Computed values

Compound; Space group; Case; Theory; Remark; Result; measured
Ca1 P2 Rh2; I4/mmm; -; DFT (PBEsol); -; volume per atom 15.3 Å³/atom; -
Al2 Rh1 Ti1; P4/mmm; -; DFT (r2SCAN); without LO-TO splitting; highest phonon wavenumber at q = 0 (without LO–TO splitting) 394 1/cm; -
wurtzite ZnS; -; -3% biaxial strain in the (0001) plane; DFT (PBE); -; m_e* 0.19 m_0; unstrained ZnS (P63mc): electron mass = 0.28 m_e (experimental value quoted from Madelung's 1992 compilation)
rock-salt CaS; Fm-3m; -; DFT (LDA); -; m_e* 0.37 m_0; -
B1 CaO; -; -0.8% uniaxial strain along [111]; PBE0@PBE; -; calculated VBM–CBM gap 6.34 eV; unstrained CaO (Fm-3m): band gap = 6.9 eV (direct, from optical data)
In1 Na1 S2; R-3m; -; DFT (PBEsol); -; volume per atom 20.7 Å³/atom; volume = 20.76 Å³/atom (diffraction)
A7 Sb; -; +2% biaxial strain in the (10-10) plane; DFT (PBEsol); doubtful; "electron-phonon coupling parameter 0.185; mean free path of electrons at 300 K 25.68 nm"; -
rock-salt BaS; -; +2.4% biaxial strain in the (001) plane; DFT (PBEsol); -; avg. in-plane stress (+ = tension) 2.377 GPa; -
Hf1 Mo1 N1; P3m1; -; DFT (PBEsol); -; Θ_D (elastic) 458.0 K; -
NaCl-type KI; -; -; PBE+D3(BJ); without LO-TO splitting; highest phonon wavenumber at q = 0 (without LO–TO splitting) 108 1/cm; KI (Fm-3m): highest zone-centre phonon = 101 cm⁻¹ (film, far-infrared transmission)
Heusler HfNi2Al; Fm-3m; -; DFT (LDA); -; compression modulus 189 GPa; -
ordered Ge0.5Si0.5C; P-6m2; -3% uniaxial strain along [1-100], other dimensions held; PET-OMat-S+D3(BJ) (machine-learned potential); -; "energy relative to the unstrained structure 18.31 meV per atom; σ (uniaxial, tension positive) -14.39 GPa"; -